Task: estimate the DFT-HSE06 result for C13H17NOS (P-1).
Answer: computed smallest valence-to-conduction band separation at the same k-point 4.16 eV and computed band gap with SOC 4.00 eV

Task: estimate the r2SCAN+U result for the barium strontium cobalt oxide BaSr3Co4O12 (P1).
Answer: computed smallest valence-to-conduction band separation at the same k-point 1.66 eV

Q: What does DFT-HSE06 give for Yb2Co(SO4)2(TeO3)2 (P-1)?
A: The computed smallest valence-to-conduction band separation at the same k-point is 3.67 eV.

Task: estimate the DFT-HSE06 result for Ba2PbB6O12 (R-3c).
Answer: computed smallest valence-to-conduction band separation at the same k-point 5.59 eV, computed band gap with SOC 5.01 eV and computed minimum vertical band gap in the presence of SOC 5.17 eV

Q: What does DFT-HSE06 give for alpha-BiI?
A: The computed smallest valence-to-conduction band separation at the same k-point is 1.17 eV and the computed band gap with SOC is 0.00 eV.
As measured, BiI (C2/m) has a band gap of 0.17 eV (roughly, a direct gap, at 80 K, by angle-resolved photoemission, on a single crystal).

Task: estimate the DFT-HSE06 result for the cesium uranium tungsten oxide Cs2U3WO12 (C2/m).
Answer: computed smallest valence-to-conduction band separation at the same k-point 2.91 eV

Q: What does DFT-HSE06 give for Cs3CaCd2Br9 (P-3m1)?
A: The computed smallest valence-to-conduction band separation at the same k-point is 3.30 eV, the computed band gap with SOC is 3.11 eV and the computed minimum vertical band gap in the presence of SOC is 3.15 eV.

Task: estimate the DFT-HSE06 result for the cesium potassium ruthenium oxide Cs2KRuO4 (I-4).
Answer: computed smallest valence-to-conduction band separation at the same k-point 2.40 eV

Task: estimate the DFT-HSE06 result for BaCoCm2S5 (I4/mcm).
Answer: computed smallest valence-to-conduction band separation at the same k-point 1.93 eV and computed band gap with SOC 1.92 eV

Q: What does DFT-HSE06 give for AgC2N5 (P21/c)?
A: The computed smallest valence-to-conduction band separation at the same k-point is 4.41 eV and the computed band gap with SOC is 4.36 eV.

Task: estimate the DFT-HSE06 result for the barium tin sulfide Ba2Sn2S5 (C2/m).
Answer: computed smallest valence-to-conduction band separation at the same k-point 1.09 eV, computed band gap with SOC 0.27 eV and computed minimum vertical band gap in the presence of SOC 1.09 eV

Q: What does DFT-HSE06 give for AgSe6Br2 (P-1)?
A: The computed smallest valence-to-conduction band separation at the same k-point is 0.69 eV.